Computed values

CrMnS2 (P4/mmm, No. 123) by r2SCAN meta-GGA -> net spin moment 2.24 μ_B/atom
Hf2NiCu (Amm2, No. 38), biaxially strained by +0.5% in the (001) plane by DFT (PBE) -> mean atomic volume 16.8 Å³/atom
GaAl5N6 (P-6m2, No. 187) by PET-OMat-S (machine-learned potential) -> lowest optical phonon frequency at Γ (imaginary shown as negative) -143.1 cm-1
rutile hafnium(IV) oxide by PET-OMat-S (machine-learned potential) -> polycrystalline shear modulus in the Voigt-Reuss-Hill approximation 100.1 GPa, E_VRH 259.2 GPa, elastic stiffness coefficient c11 260.7 GPa, elastic stiffness coefficient c12 188.6 GPa, elastic stiffness coefficient c13 141.6 GPa, elastic stiffness coefficient c33 464.9 GPa; vs observed: HfO2 (P21/c): shear modulus 109.2 GPa (powder, sonic resonance at room temperature); HfO2 (monoclinic, P21/c): Young's modulus 240 GPa (298 K)
Ga4PN3 (P-43m) by PET-OMat-S (machine-learned potential) -> mean atomic volume 13.8 Å³/atom
ReMoO6 (Pmm2, No. 25) by DFT (PBE) -> theoretical band gap 0.00 eV
In4P2AsSb (Cm, No. 8) by MACE-MPA-0 (machine-learned potential) (remark: without LO-TO splitting) -> top zone-centre optical mode 292 cm-1
K2Cu2SeTe (P4mm) by DFT (PBEsol) (remark: without LO-TO splitting) -> top zone-centre optical mode 163 cm-1